antiperovskite Sr$_3$PbO (No. 221) by r2SCAN+rVV10 -> average volume per atom 27.2 Å3/atom; vs measured: volume 27.32 Å³/atom (diffraction)
schafarzikite-type zinc antimonite by HSE06 hybrid DFT -> calculated energy gap 3.55 eV
trigonal SrMg$_2$N$_2$ (No. 164) by an optimally tuned hybrid with spin-orbit coupling -> calculated energy gap 3.18 eV
MgSO4 (Cmcm) by r2SCAN+U, scaled to measurement -> Mn²⁺ emission energy (r2SCAN+U) 1.95 eV
inverse perovskite Ti$_3$InC(111) by r2SCAN meta-GGA -> workfunction 4.67 eV
tetragonal K$_2$ZnSnTe$_4$(301) (No. 121) by r2SCAN meta-GGA -> surface energy γ 0.29 J m⁻²
orthorhombic MgZnO$_2$ (No. 62) by r2SCAN meta-GGA -> average volume per atom 10.3 Å3/atom
In2SnS (I-42d), interstitial Ar by the study of a defect (r2SCAN+rVV10, against HSE06's band edges) -> ΔH$_f$ of the defect at E$_F$ = E$_{VBM}$ + E$_g$/2 in its most favorable growth limit 1.61 eV, formation energy of the interstitial with the Fermi level at midgap, referenced to the pure element 1.61 eV
cubic HfZrTc$_2$(110) (No. 225) by r2SCAN meta-GGA (remark: on (110), O next to Hf, H to Hf and Tc) -> E$_a$(H$_2$O* dissociation, r2SCAN) 0.18 eV, r2SCAN saddle-point energy for H$_2$O dissociation -0.514 eV
PtCd (P4/mmm) by r2SCAN meta-GGA -> average volume per atom 17.0 Å3/atom
hexagonal Zr$_5$CuSb$_3$ (No. 193) by r2SCAN+rVV10 -> incompressibility 128 GPa
calcite-type scandium orthoborate (No. 167), neutral vacant O site, O-rich by r2SCAN meta-GGA -> formation energy 6.91 eV
orthorhombic WO$_2$F$_2$ (tungsten dioxydifluoride) (No. 26) by r2SCAN+rVV10 -> calculated density 4.39 g/cm³, E$_{hull}$ (compound itself excluded from the hull) 60 meV atom⁻¹, cohesive energy of the solid 5.75 eV/atom
hexagonal W$_5$N$_6$ (No. 193), neutral vacant W site, W-rich by r2SCAN meta-GGA -> formation energy 0.74 eV
monoclinic In$_6$Te$_7$(102) (No. 11) by r2SCAN+rVV10 -> surface energy γ 0.33 J m⁻²
orthorhombic HgTa$_2$O$_6$(021) (No. 60) by r2SCAN+rVV10 (remark: perhaps lowered by a distortion) -> surface energy γ 1.04 J m⁻²